{"formula": "Ag₇TaO₆", "sg": "R3", "xc": "r²SCAN", "cell volume per atom [Å³ per atom]": 15.8}
{"formula": "RbKS", "sg": "Pnma", "xc": "HSE12s", "cell volume per atom [Å³ per atom]": 32.6}
{"formula": "Ti₃Ru₂PtFe₃Al₃", "sg": "Imm2", "xc": "HSE06", "cell volume per atom [Å³ per atom]": 13.1}
{"formula": "Y₂ZrN₃", "sg": "C2/m", "xc": "r²SCAN", "cell volume per atom [Å³ per atom]": 13.6}
{"formula": "Sb₂S₂Se", "sg": "R-3m", "xc": "LDA", "remark": "doubtful: it relaxed to a cell whose proportions differ from the given one's by over 8%", "cell volume per atom [Å³ per atom]": 23.9}
{"formula": "wurtzite BeO", "sg": "P6₃mc", "case": "-1.5% uniaxial strain along [0001]", "experimental value": "unstrained BeO (P63mc): volume 6.90 Å³/atom (diffraction)", "xc": "Tersoff (force field)", "cell volume per atom [Å³ per atom]": 7.3}
{"formula": "CuAl3", "sg": "Pm-3n", "xc": "SevenNet-0 (machine-learned potential)", "cell volume per atom [Å³ per atom]": 15.7}
{"formula": "PbSnSSe", "sg": "P2/m", "xc": "MACE-MPA-0 (machine-learned potential)", "cell volume per atom [Å³ per atom]": 27.7}
{"formula": "NbNiCo₄", "sg": "F-43m", "xc": "r²SCAN", "cell volume per atom [Å³ per atom]": 12.0}
{"formula": "Ca₆MgCd₃InGa", "sg": "I4mm", "xc": "r²SCAN", "cell volume per atom [Å³ per atom]": 27.8}
{"formula": "Au₃AgZn₂", "sg": "P4/mmm", "xc": "HSE06", "remark": "doubtful: it relaxed to a cell whose proportions differ from the given one's by over 8%", "cell volume per atom [Å³ per atom]": 16.5}
{"formula": "CaGaAlSe₂S₂", "sg": "P2₁", "xc": "r²SCAN+rVV10", "cell volume per atom [Å³ per atom]": 24.2}
{"formula": "Pb2CdSe2Te", "sg": "P-3m1", "xc": "r²SCAN-L", "cell volume per atom [Å³ per atom]": 29.1}
{"formula": "Ag₇Sn", "sg": "Fm-3m", "xc": "LDA", "cell volume per atom [Å³ per atom]": 16.7}
{"formula": "In₆GaN₂As₅", "sg": "R3m", "xc": "r²SCAN", "cell volume per atom [Å³ per atom]": 24.0}
{"formula": "Zr₂AgZn", "sg": "P4/mmm", "xc": "HSE06", "cell volume per atom [Å³ per atom]": 19.3}
{"formula": "SrZn₂O₃", "sg": "Cmmm", "xc": "PBEsol", "cell volume per atom [Å³ per atom]": 13.7}
{"formula": "ThCr2Si2-type SrCo₂Si₂", "sg": "I4/mmm", "xc": "SevenNet-0 (machine-learned potential)", "cell volume per atom [Å³ per atom]": 16.7}
{"formula": "Sc₃Al₂N₅", "sg": "R-3m", "xc": "BEEF-vdW", "cell volume per atom [Å³ per atom]": 10.3}
{"formula": "Ti₂CrMn₂Fe", "sg": "C2/m", "xc": "PBEsol", "cell volume per atom [Å³ per atom]": 12.4}
{"formula": "AlIn₂Se₂S₂", "sg": "C2/m", "xc": "MACE-MPA-0 (machine-learned potential)", "cell volume per atom [Å³ per atom]": 22.9}
{"formula": "In₃Al₂N₂P₃", "sg": "R3m", "case": "-1.2% uniaxial strain along [1-100]", "xc": "r²SCAN+D4", "cell volume per atom [Å³ per atom]": 19.0}
{"formula": "PtCuAgZn", "sg": "P4mm", "xc": "vdW-DF3-opt2", "cell volume per atom [Å³ per atom]": 14.3}
{"formula": "CoNiF₂Br₂", "sg": "Pm", "xc": "r²SCAN+rVV10", "cell volume per atom [Å³ per atom]": 18.3}
{"formula": "RhPt₂Cd", "sg": "C2/m", "xc": "r²SCAN", "cell volume per atom [Å³ per atom]": 15.6}
{"formula": "SnFBr", "sg": "P4/nmm", "xc": "HSE06", "cell volume per atom [Å³ per atom]": 23.0}
{"formula": "Ga3Al3TeSe2S3", "sg": "P31m", "case": "-2% biaxial strain in the (0001) plane", "xc": "rVV10", "cell volume per atom [Å³ per atom]": 24.4}
{"formula": "Be₂ZnCdSe₄", "sg": "Pc", "xc": "HSE06", "cell volume per atom [Å³ per atom]": 21.0}
{"formula": "AsF₄", "sg": "P1", "case": "at 1.5 GPa", "xc": "MACE-MPA-0+D3(BJ) (machine-learned potential)", "cell volume per atom [Å³ per atom]": 14.3}
{"formula": "GaBrCl2", "sg": "P1", "xc": "HSE06+D3", "cell volume per atom [Å³ per atom]": 25.5}
{"formula": "HfSiCSn", "sg": "R3m", "xc": "PET-OMat-S (machine-learned potential)", "cell volume per atom [Å³ per atom]": 18.9}
{"formula": "YRuGa", "sg": "P-62m", "xc": "r²SCAN", "cell volume per atom [Å³ per atom]": 18.5}